Calculated properties

| Formula | Space group | Case | Functional | Remark | Result | lab value |
|---|---|---|---|---|---|---|
| SnGe3Si12 | Cm | neutral Sn-on-Ge antisite (site 3 of 3), 48-atom cell | DFT (r2SCAN) | - | mean outward shift of the defect site's first shell of neighbours 0.136 Å; largest shift of a host atom 0.145 Å | - |
| Sc₃NiZn₂ | Cmmm | (010) slab, 6.9-Å-thick slab | optB88-vdW | - | surface energy 1.71 J/m2 | - |
| Sr₃Al₂P₄ | C2/c | Ti-on-Al substitution, x_Ti = 12.5% | DFT (r2SCAN) | - | net spin moment of the cell 1 μB; largest spin moment on one atom 0.658 μB | - |
| Cu₂CdGeSTe₃ | Cm | - | MACE-MPA-0 (machine-learned potential) | - | volume 27.3 Å³/atom | - |
| Li₅CuO₄ | P1̄ | (100) slab, 6.6-Å-thick slab | PBEsol+DMFT | - | largest lasting moment of a d shell in the paramagnet 0.000 μB; largest instantaneous moment of a d shell 0.812 μB | - |
| ordered Mg₀.₄Zn₀.₆Se | I4̄m2 | (100) slab, 8.1-Å-thick slab | DFT (r2SCAN) | - | surface energy 0.45 J/m2 | - |
| Ga5N3S3 | Pmm2 | - | DFT (r2SCAN) | - | reflectance at 589 nm 21.64 %; refractive index at 589 nm 2.732; extinction coefficient at 589 nm 0.139; refractive index at 193 nm 2.860; extinction coefficient at 193 nm 1.685 | - |
| tetragonal sodium tetrathioantimonate | - | - | DFT (PBEsol) | - | energy of formation -0.79 eV/atom | - |
| ZrTeSe₄ | C2/m | - | r²SCAN+D3(BJ) | - | volume 26.8 Å³/atom | - |
| RbScO₂ | I4̄2d | - | hybrid DFT (HSE06) | - | calculated widest gap near the Fermi level 5.050 eV; calculated gap between filled and empty levels 5.050 eV | - |
| cadmium monosulfide | R3m | (112̄0) slab, 6.2-Å-thick slab | N12-SX | - | ionization energy 6.48 eV | CdS (P63mc): ionisation energy = 7.21 eV |
| In₃Ga₂AlAs₆ | P2 | Mg-on-In substitution (site 2 of 2), on 1 of 6 sublattice sites | DFT (PBEsol) | - | substitution energy 0.11 eV | - |
| Ti5ZnSb2 | I4/mcm | - | OFR2 | - | density of states within about 0.4 eV of the Fermi level 0.973 states/eV per atom | - |
| Mg₃Zn₄S₇ | Cm | neutral vacant S site (site 7 of 7), supercell size: 42 atoms | DFT (r2SCAN) | - | calculated widest gap near the Fermi level 2.387 eV; calculated gap between filled and empty levels 2.387 eV | - |
| AuAg₅ | P4/mmm | (101) slab, 11.2-Å-thick slab | hybrid DFT (HSE06) | doubtful | density of states within about 0.2 eV of the Fermi level 0.257 states/eV per atom | - |
| ordered GeSb₂S₀.₅Te₃.₅ | Cm | neutral vacant Te site (site 3 of 7), supercell size: 42 atoms | r²SCAN+rVV10 | - | calculated gap between filled and empty levels 0.000 eV | - |
| HfS2 | Fd-3m | - | DFT (r2SCAN) | - | energy of formation -1.82 eV/atom | - |
| RuPtAl₄ | R3̄m | Si-on-Al substitution (4-fold site), on 1 of 16 sublattice sites | DFT-LDA | - | density of states within about 0.4 eV of the Fermi level 0.430 states/eV per atom | - |
| Nb₄VIr₅ | P4/mmm | (110) slab, 8.0-Å-thick slab | hybrid DFT (HSE06) | - | density of states within about 0.2 eV of the Fermi level 0.796 states/eV per atom | - |
| ZrRhZnIn | F4̄3m | neutral vacant Zn site, supercell size: 32 atoms | AM05 | - | density of states within about 0.4 eV of the Fermi level 0.518 states/eV per atom | - |
| K₂MgC₂O₆ | R3̄m | - | hybrid DFT (HSE06) | - | calculated widest gap near the Fermi level 6.238 eV; calculated gap between filled and empty levels 6.238 eV | - |
| Sc₂C₃N₆ | C2/m | neutral vacant N site (site 2 of 3), pure-element reservoirs, 33-atom supercell | hybrid DFT (HSE06) | doubtful: it includes the strain energy of another functional's geometry | defect formation energy 3.12 eV | - |
| RbFeSe2 | C2/c | - | HLE16 | - | largest spin moment on one atom 3.436 μB | ordered moment = 2.66 μB (powder, for Fe, neutron diffraction) |
| As2Te3 | P-1 | Bi substituting for As, 1 in 18 | DFT-LDA | - | substitution energy -0.21 eV | - |